First-principles data

We ran DD-r2SCANH on GaIn5P5As (space group Cm) and found that its calculated widest DOS gap near the Fermi level EF is 1.447 eV and its calculated HOMO-LUMO gap is 1.447 eV.

When Zn substituting for Al (next to 2 P and 2 Sb) in Ga6Al2P7Sb (space group P1) (1 in 4) is calculated with HSE06 (remark: doubtful), the calculated widest DOS gap near the Fermi level EF is 0.626 eV.

When V_B[0] (site 1 of 2) in Cd3B2O6 (space group P-1) (44-atom cell) is calculated with optPBE-vdW (remark: doubtful), the calculated widest DOS gap near the Fermi level EF is 0.807 eV.

When Al5P3As2 (space group C2) is calculated with evGW0@r2SCAN, the calculated widest DOS gap near the Fermi level EF is 2.182 eV and the calculated HOMO-LUMO gap is 2.182 eV.

We ran r2SCAN+D3(BJ) on a neutral Au vacancy (site 1 of 2) in AuI (space group C2/m) (32-atom cell) (remark: doubtful: it relaxed to a cell whose proportions differ from the given one's by over 8%) and found that its calculated widest DOS gap near the Fermi level EF is 1.635 eV and its calculated HOMO-LUMO gap is 0.000 eV.

When Ga_Ge (site 4 of 6) in Ge3Si (space group P2_1/m) (1 in 24) is calculated with HSE06, the calculated widest DOS gap near the Fermi level EF is 0.620 eV and the calculated HOMO-LUMO gap is 0.000 eV.

When Na_Cu in stannite copper zinc germanium selenide (1 in 8) is calculated with r2SCAN0 (remark: doubtful), the calculated widest DOS gap near the Fermi level EF is 1.904 eV. In experiments on undoped Cu2ZnGeSe4 (I-4), the band gap is 1.38 eV (powder, diffuse reflectance).

When Zn5MgS5Se (space group R3m) is calculated with r2SCANh, the calculated widest DOS gap near the Fermi level EF is 2.795 eV and the calculated HOMO-LUMO gap is 2.795 eV.

When Cu_Hg (site 4 of 7) in Hg7CdS4Se4 (space group Pm) (1 in 14) is calculated with HSE06, the calculated widest DOS gap near the Fermi level EF is 0.226 eV and the calculated HOMO-LUMO gap is 0.000 eV.

When W3MoSSe7 (space group Cm) is calculated with GFN1-xTB (tight binding), the calculated widest DOS gap near the Fermi level EF is 1.294 eV and the calculated HOMO-LUMO gap is 1.294 eV.

We ran HSE06+D3(BJ) on Se_S in CdI2-type silicon disulfide (1 in 36) and found that its calculated widest DOS gap near the Fermi level EF is 2.090 eV and its calculated HOMO-LUMO gap is 2.090 eV.

When FeNaFr2Cl6 (space group Fm-3m) is calculated with B3LYP, the calculated widest DOS gap near the Fermi level EF is 3.164 eV, the calculated HOMO-LUMO gap is 3.164 eV and the max. atomic spin moment ms is 4.114 Bohr magnetons.

When V_C[0] (site 2 of 6) in Si2C3 (space group Cm) (50-atom cell) is calculated with HSE06 (remark: doubtful), the calculated widest DOS gap near the Fermi level EF is 0.578 eV.

We ran HSE06 on Hg_In in InNaSe2 (space group R-3m) (1 in 7) (remark: doubtful: a missing or small moment may come from starting with too little spin, or none) and found that its calculated widest DOS gap near the Fermi level EF is 1.574 eV, its calculated HOMO-LUMO gap is 0.000 eV, its net μ_spin per cell is 0.250 Bohr magnetons and its max. atomic spin moment ms is 0.024 Bohr magnetons.

We ran BEEF-vdW on In_Al in BiAlMg2O6 (space group R3) (1 in 4) and found that its calculated widest DOS gap near the Fermi level EF is 2.845 eV and its calculated HOMO-LUMO gap is 1.261 eV.

We ran PBEsol on Ge substituting for In in Cu2InAlO4 (space group Imm2) (1 in 4) and found that its calculated widest DOS gap near the Fermi level EF is 0.300 eV and its calculated HOMO-LUMO gap is 0.000 eV.

We ran HSE06 on Ca substituting for Sr in Sr2SnO4 (space group P42/ncm) (1 in 8) and found that its calculated widest DOS gap near the Fermi level EF is 4.645 eV and its calculated HOMO-LUMO gap is 4.645 eV. As measured, undoped Sr2SnO4 (Cmce) has an optical gap of 4.6 eV (roughly, at an unstated temperature, by optical absorption).

We ran M11 on Zn5Cd2BeTe8 (space group R3m) and found that its calculated widest DOS gap near the Fermi level EF is 6.526 eV and its calculated HOMO-LUMO gap is 6.526 eV.

We ran HSE06 on S_Cl in Tl3ClBr2 (space group C2/m) (1 in 5) (remark: doubtful: this method may have relaxed the cell to another structure than the given one) and found that its calculated widest DOS gap near the Fermi level EF is 2.429 eV.

When a freestanding sheet of TeAsCl is calculated with HSE06, the calculated widest DOS gap near the Fermi level EF is 2.465 eV and the calculated HOMO-LUMO gap is 2.465 eV.

We ran TM on Sb_Sn in SnPb2Se2Te (space group P3m1) (1 in 4) and found that its calculated widest DOS gap near the Fermi level EF is 0.309 eV and its calculated HOMO-LUMO gap is 0.000 eV.

When yttrium(III) selenide (space group C2/m) is calculated with PBEsol, the calculated widest DOS gap near the Fermi level EF is 1.037 eV and the calculated HOMO-LUMO gap is 1.037 eV.

We ran RS-DDH on Zr2FePtSb2 (space group I-42d) and found that its calculated widest DOS gap near the Fermi level EF is 1.397 eV and its calculated HOMO-LUMO gap is 1.397 eV.

When Bi_La[0] in BiLaRb2Se4 (space group P2/m) (32-atom cell) is calculated with DD-r2SCANH, the calculated widest DOS gap near the Fermi level EF is 2.716 eV and the calculated HOMO-LUMO gap is 2.716 eV.

When GaInCaF6 (space group P312) is calculated with HSE06, the calculated widest DOS gap near the Fermi level EF is 4.739 eV and the calculated HOMO-LUMO gap is 4.739 eV.

We ran r2SCAN+D3(BJ) on a neutral Sb-on-Sr antisite in Sr2ScSbO6 (space group I4/m) (30-atom cell) and found that its calculated widest DOS gap near the Fermi level EF is 2.279 eV and its calculated HOMO-LUMO gap is 0.603 eV.

When Ba2PI (space group R-3m) is calculated with LDA, the calculated widest DOS gap near the Fermi level EF is 1.494 eV and the calculated HOMO-LUMO gap is 1.494 eV.

We ran LDA on KP2BiSe6 (space group P21) and found that its calculated widest DOS gap near the Fermi level EF is 1.754 eV and its calculated HOMO-LUMO gap is 1.754 eV.

We ran HSE06 on Ge_Sb in a sheet of ScSbSe3 (1 in 4) and found that its calculated widest DOS gap near the Fermi level EF is 1.050 eV and its calculated HOMO-LUMO gap is 0.000 eV.

When Zn3HgS4 (space group Pm) is calculated with HSE06, the calculated widest DOS gap near the Fermi level EF is 2.182 eV and the calculated HOMO-LUMO gap is 2.182 eV.

When Mg_Ge in GST124 (space group R3m) (14.3% Mg) is calculated with PBE0, the calculated widest DOS gap near the Fermi level EF is 1.112 eV and the calculated HOMO-LUMO gap is 1.112 eV.

We ran HSE06 on a neutral As-on-Al antisite (next to 1 As and 3 P) in GaAl6P4As3 (space group Imm2) (28-atom cell) and found that its calculated widest DOS gap near the Fermi level EF is 0.513 eV and its calculated HOMO-LUMO gap is 0.513 eV.